First-principles data

Task: estimate the SevenNet-0 (machine-learned potential) result for GaCo4Ti in F-43m (at the lattice parameters of LuCo4Ga).
Answer: lowest zone-centre optic mode frequency (negative when imaginary) 32.19 1/cm

Q: What does r2SCAN+SOC give for ZnCaSi in C2/m (at the lattice parameters of CaZnAl)?
A: The average DOS within approximately ±0.2 eV of the Fermi level is 0.258 states/eV per atom.

Task: estimate the HSE06 result for strontium phosphide (Sr3P2) in P-3m1.
Answer: calculated energy gap 1.18 eV

Task: estimate the r2SCAN result for ordered MgSe0.5Te0.5 in I-42d (+1.2% (001) biaxial strain).
Answer: lowest zone-centre optic mode frequency (negative when imaginary) 69.56 1/cm, orientationally averaged electronic relative permittivity εr,∞ 4.668, n_avg (long-wavelength limit, mean over directions) 2.160 and birefringence (ne − no) -0.005

Task: estimate the r2SCAN result for Pb2ZnCaAs4 in I-4.
Answer: formation energy -0.24 eV/atom

Task: estimate the LAK result for beta-PdBi2.
Answer: volume per atom 28.0 Å³/atom
As measured, it has a volume of 24.46 Å³/atom (diffraction).

Q: What does PET-OMat-S+D3(BJ) (machine-learned potential) give for CdSb2S4 in C2/m?
A: The bulk modulus B is 28 GPa.

Q: What does PBEsol give for Ga3TiN4 in Pm-3m?
A: The polycrystalline longitudinal sound velocity is 7.476 km/s, the transverse acoustic velocity vT in polycrystalline form is 4.109 km/s and the ΘD (elastic) is 641.4 K.

Q: What does optPBE-vdW give for Ca5As5P3 in Cm?
A: The volume per atom is 24.7 Å³/atom.

Q: What does r2SCAN give for Pb2TlCsCl6 in R3?
A: The formation energy is -1.54 eV/atom.

Q: What does r2SCAN give for ordered AlP0.75Sb0.25 in Amm2 (uniaxial ε_[100] = -3.6%, ε⊥ = 0)?
A: The strain-induced change in total energy is 14.34 meV per atom and the axial stress under uniaxial loading (tensile positive) is -5.805 GPa.

Task: estimate the HSE06 result for MgRhCu2 in P4/mmm.
Answer: volume per atom 13.5 Å³/atom